compound; symmetry; case; functional; remark; result; expt.
monoclinic CuAuC8N6; Cm, no. 8; -; HSE06+D3; doubtful: the cell and its end members may not have kept one structure; enthalpy of mixing ΔH_mix from the Ima2 end members CuC4N3 and AuC4N3 25.64 meV atom⁻¹; -
tetragonal Ag2Cu; I4/mmm, no. 139; -; LDA; -; "electronic density of states near the Fermi level (within about 0.2 eV) 0.269 states/eV per atom; average v_F 10.79 10⁵ m/s"; -
cubic spinel cadmium indium oxide; -; -2% biaxial strain in the (110) plane; PBEsol; -; lowest zone-center optical phonon frequency (negative if imaginary) 75.25 cm⁻¹; -
cubic Ba2SrWO6; Fm-3m, no. 225; -; PBEsol; -; "lowest zone-center optical phonon frequency (negative if imaginary) -152.2 cm⁻¹; direction-averaged optical dielectric constant 4.507; long-wavelength index of refraction (isotropic average) 2.123; extraordinary minus ordinary refractive index 0.000"; -
gamma′-Ni3Al; Pm-3m; +2% uniaxial strain along [001]; HSE06; without LO-TO splitting; ω_max(Γ) 333 cm⁻¹; -
tetragonal Li2CdSiSe4; I-4, no. 82; -; PBEsol; -; volume per atom 23.8 Å3/atom; -
rhombohedral SrIn3; R-3m, no. 166; -; r2SCAN; -; "ρλ figure of merit for basal-plane transport 22.24 10⁻¹⁶ Ω m²; ρ_0λ along c 23.40 10⁻¹⁶ Ω m²"; -
tetragonal Mg2HfZr7Zn2; I4mm, no. 107; -; PBEsol; -; volume per atom 21.0 Å3/atom; -
rhombohedral ScI3 (scandium(III) iodide); R-3, no. 148; +1.5% biaxial strain in the (0001) plane; r2SCAN+D3(BJ); -; "cell parameter a 7.298 Å; c lattice constant 20.40 Å; volumetric mass density 4.507 g/cm^3; average nearest-neighbor distance ⟨d_NN⟩ 2.891 Å; minimum first-shell coordination distance d_min of I 2.891 Å; maximum first-shell I–neighbour separation r_max 2.892 Å"; "unstrained ScI3 (BiI3 type, R-3): a = 7.149, c = 20.401 Å; unstrained ScI3 (R-3): density = 4.7 g/cm³"
monoclinic KNaZnS2; C2/c, no. 15; -; SevenNet-0 (machine-learned potential); -; volume per atom 25.4 Å3/atom; -
monoclinic In5P2N2Sb; Cm, no. 8; -; r2SCAN; -; volume per atom 22.5 Å3/atom; -
3C-aluminium nitride; -; +3% biaxial strain in the (001) plane; r2SCAN; without LO-TO splitting; ω_max(Γ) 650 cm⁻¹; AlN (F-43m): highest zone-centre phonon = 646 cm⁻¹ (film, infrared spectroscopic ellipsometry)
monoclinic MgCdZn2S3Se; Cm, no. 8; -; LDA; -; "longitudinal sound velocity v_l (polycrystalline) 4.909 km s⁻¹; polycrystalline transverse sound velocity 2.389 km s⁻¹; Debye characteristic temperature from elastic data 287.9 K"; -
tetragonal Ta4ZrRh; P4/mmm, no. 123; -; r2SCAN; -; "phonon-limited basal-plane resistivity at 300 K 34.59 μΩ-cm; e-ph resistivity at 300 K (I ∥ c) 71.52 μΩ-cm; e-ph coupling constant 0.981; electronic mean free path at T = 300 K 2.353 nm"; -
monoclinic VRh; P2/m, no. 10; -1% biaxial strain in the (001) plane; r2SCAN; -; "cell parameter a 4.439 Å; cell length b 2.726 Å; c lattice constant 6.588 Å; volumetric mass density 9.656 g/cm^3; average nearest-neighbor distance ⟨d_NN⟩ 2.533 Å; minimum first-shell coordination distance d_min of V 2.484 Å"; -
rhombohedral Ni3Zn3Si; R-3m, no. 166; on the lattice of Ni3Zn3Ga; r2SCAN+rVV10; doubtful; electronic density of states near the Fermi level (within about 0.2 eV) 0.473 states/eV per atom; -
orthorhombic Hf3TiC2N2; Pmm2, no. 25; -; BEEF-vdW; -; electronic density of states near the Fermi level (within about 0.2 eV) 0.230 states/eV per atom; -
monoclinic Sc2GaAlN4; P2/m, no. 10; +2% uniaxial strain along [100]; r2SCAN; -; volume per atom 10.3 Å3/atom; -
trigonal GaAl3N2Sb2; P3m1, no. 156; -; HISS+SOC; -; volume per atom 17.8 Å3/atom; -
cubic Mg6GeO8; Fm-3m, no. 225; -; v2-sregTM; -; directionally averaged hole effective mass (harmonic mean) 1.161 m0; -
tetragonal CuAlSe2 (copper aluminum selenide); P4_2/m, no. 84; +2.25% biaxial strain in the (001) plane, other dimensions held; r2SCAN+rVV10; -; "strain energy 2.847 meV atom⁻¹; average of the two in-plane principal stresses (tension taken as positive) 0.734 GPa"; -
Zn2Sn3O8; C2/m; -; PBEsol; -; max. Γ phonon freq. (computed cell) 653.0 cm⁻¹; -
monoclinic RbKCaSnO4; P2/m, no. 10; +1.5% biaxial strain in the (001) plane; r2SCAN+rVV10+SOC; -; volume per atom 15.5 Å3/atom; -
rhombohedral MgGeN2 (magnesium germanium nitride); R3m, no. 160; +1% biaxial strain in the (10-10) plane; LDA; doubtful: the gap is so narrow that the bands may be crossed or inverted; computed band gap E_g 0.11 eV; MgGeN2 (Pna21): band gap = 4.28 eV (film, optical transmittance)
cubic TiNb; Fd-3m, no. 227; -; PBEsol; without LO-TO splitting; ω_max(Γ) 231 cm⁻¹; -
Cs2SrPb2Se2S2; C2/m; -; r2SCAN; without LO-TO splitting; ω_max(Γ) 263 cm⁻¹; -
cubic MgNi3S4; P-43m, no. 215; -; HSE06; -; electronic density of states near the Fermi level (within about 0.2 eV) 0.536 states/eV per atom; -
Sc2Sb; P4/nmm; -; PBEsol; -; E_f -0.84 eV per atom; -
tetragonal MgCdSi2P4; I-4, no. 82; -; PBEsol; -; static dielectric constant 12.3; -
Zr2InAs; R3m; -; HSE06; -; E_f -0.79 eV per atom; -
Cu2Ga2Se3S; C2; -; HSEsol; -; "longitudinal sound velocity v_l (polycrystalline) 4.764 km s⁻¹; polycrystalline transverse sound velocity 2.526 km s⁻¹; Debye characteristic temperature from elastic data 306.7 K"; -
rhombohedral SrThI6; R-3, no. 148; -; HSE06; without LO-TO splitting; ω_max(Γ) 137 cm⁻¹; -